Task: estimate the PET-MAD-S 1.6 (machine-learned potential) result for NbTaP$_{2}$ (space group Pmm2, no. 25) (under uniaxial strain of +1.6% in the [010] direction).
Answer: V/N 15.9 Å³ per atom

Task: estimate the PET-OMat-S (machine-learned potential) result for B$_{4}$NAsSb$_{2}$ (space group R3m, no. 160).
Answer: V/N 14.4 Å³ per atom

Q: What does r2SCAN+rVV10 give for w-indium(III) nitride?
A: The V/N is 15.5 Å³ per atom.
As measured, it has a volume of 15.39 Å³/atom (diffraction).

Task: estimate the PET-OMat-S (machine-learned potential) result for lead hafnium oxide (space group P4mm, no. 99) (under uniaxial strain of -0.8% in the [001] direction).
Answer: V/N 14.5 Å³ per atom
As measured, unstrained PbHfO3 (Pbam) has a volume of 14.12 Å³/atom (diffraction).

Q: What does PBEsol give for Ti$_{5}$CN$_{4}$ (space group I4/m, no. 87) (ε$_{biax}$ = -0.8% in the (001) plane)?
A: The V/N is 9.3 Å³ per atom.

Task: estimate the PBEsol result for BaYMn2O5 (space group P4/mmm) (no spin).
Answer: V/N 11.5 Å³ per atom
Experimentally, BaYMn2O5 (P4/nmm) has a volume of 13.08 Å³/atom (diffraction).

Task: estimate the PET-MAD-S 1.6 (machine-learned potential) result for NbTaN$_{2}$ (space group C2, no. 5) (ε$_{biax}$ = -1% in the (010) plane).
Answer: V/N 11.3 Å³ per atom

Task: estimate the GFN1-xTB (tight binding) result for tungsten disulphide (space group P4$_{2}$/mnm, no. 136).
Answer: V/N 18.7 Å³ per atom
In the lab, WS2 (R3m) shows a volume of 17.74 Å³/atom (diffraction).

Q: What does SevenNet-l3i5 (machine-learned potential) give for Ni$_{2}$CoSi$_{6}$ (space group I4/mmm, no. 139)?
A: The V/N is 13.1 Å³ per atom.

Task: estimate the MACE-MPA-0 (machine-learned potential) result for gamma-FeTiH$_{2}$ (space group Cmmm, no. 65) (optimized from a Cmmm geometry).
Answer: V/N 7.4 Å³ per atom
In the lab, FeTiH2 (P2/m) shows a volume of 7.78 Å³/atom (diffraction).

Task: estimate the EAM (force field) result for L11 CuNi.
Answer: V/N 11.3 Å³ per atom

Q: What does RPBE give for zinc blende gallium bismide (ε$_{biax}$ = -2% in the (110) plane)?
A: The V/N is 34.6 Å³ per atom.

Q: What does PET-OMat-S (machine-learned potential) give for HFeSe2 (space group Pnnm) (-2% biaxial strain in the (001) plane)?
A: The V/N is 13.7 Å³ per atom.

Q: What does PET-OMat-S (machine-learned potential) give for CsRbSnBr6 (space group F-43m)?
A: The V/N is 38.6 Å³ per atom.

Task: estimate the PBEsol result for NbTi$_{5}$N$_{6}$ (space group C2/m, no. 12) (ε$_{biax}$ = -3% in the (001) plane).
Answer: V/N 9.1 Å³ per atom

Task: estimate the SevenNet-l3i5 (machine-learned potential) result for Ni$_{4}$YLuSi$_{4}$ (space group C2/m, no. 12) (ε$_{biax}$ = -1.5% in the (001) plane).
Answer: V/N 14.5 Å³ per atom

Q: What does PBEsol give for 4H-elemental silicon?
A: The V/N is 20.1 Å³ per atom.
When Si (Fd-3m) is measured, the volume is 20.02 Å³/atom (diffraction).

Task: estimate the PBE result for Hf2TiCrN4 (space group P2/m) (+0.5% biaxial strain in the (100) plane).
Answer: V/N 10.6 Å³ per atom

Task: estimate the MACE-MPA-0 (machine-learned potential) result for SnAl$_{3}$IrMn$_{3}$ (space group P-6m2, no. 187) (ε$_{biax}$ = -2.4% in the (0001) plane).
Answer: V/N 14.0 Å³ per atom

Q: What does MEAM (force field) give for C14 Laves phase Fe$_{2}$Nb (space group P6$_{3}$/mmc, no. 194) (ε$_{biax}$ = -1% in the (0001) plane)?
A: The V/N is 13.5 Å³ per atom.

Q: What does SevenNet-l3i5+D3(BJ) (machine-learned potential) give for CdHgZn2S4 (space group P3m1) (-1% biaxial strain in the (10-10) plane)?
A: The V/N is 22.3 Å³ per atom.

Q: What does PBEsol give for C15 Fe$_{2}$Lu (space group Fd-3m, no. 227) (ferromagnetic (001) planes stacked antiferromagnetically)?
A: The V/N is 14.2 Å³ per atom.

Q: What does PBE give for KLaTe2 (space group R-3m)?
A: The V/N is 39.7 Å³ per atom.
In experiments on it, the volume is 38.36 Å³/atom (diffraction).

Q: What does PBEsol+D3 give for Ga$_{2}$SeS (space group P6$_{3}$mc, no. 186) (under uniaxial strain of +1% in the [1-100] direction)?
A: The V/N is 22.5 Å³ per atom.

Q: What does r2SCAN give for PtMnP (space group F-43m, no. 216)?
A: The V/N is 16.6 Å³ per atom.

Task: estimate the MACE-MPA-0 (machine-learned potential) result for NaCoO2 (space group Pmmn) (remark: doubtful: it relaxed to a cell whose proportions differ from the given one's by over 8%).
Answer: V/N 10.7 Å³ per atom

Q: What does r2SCAN give for Zn$_{5}$HgS$_{4}$Se$_{2}$ (space group Cm, no. 8) (ε$_{biax}$ = +1.5% in the (001) plane)?
A: The V/N is 22.0 Å³ per atom.

Task: estimate the PBE result for rhombohedral potassium niobium oxide (space group R3m, no. 160).
Answer: V/N 13.4 Å³ per atom
As measured, KNbO3 (P4mm) has a volume of 12.98 Å³/atom (diffraction).

Q: What does EAM (force field) give for NiCoFe$_{2}$ (space group P2/m, no. 10) (ε$_{biax}$ = -0.8% in the (100) plane)?
A: The V/N is 11.3 Å³ per atom.

Q: What does PBE give for Ni$_{4}$CoSi$_{10}$ (space group R-3m, no. 166)?
A: The V/N is 13.3 Å³ per atom.

Task: estimate the r2SCAN result for AlB2-type scandium diboride (space group P6/mmm, no. 191) (P = 6 GPa).
Answer: V/N 9.8 Å³ per atom
As measured, ScB2 (P6/mmm) at ambient pressure has a volume of 10.08 Å³/atom (diffraction).

Task: estimate the PET-OMat-S (machine-learned potential) result for HfNbO8Ti2 (space group #21).
Answer: V/N 12.9 Å³ per atom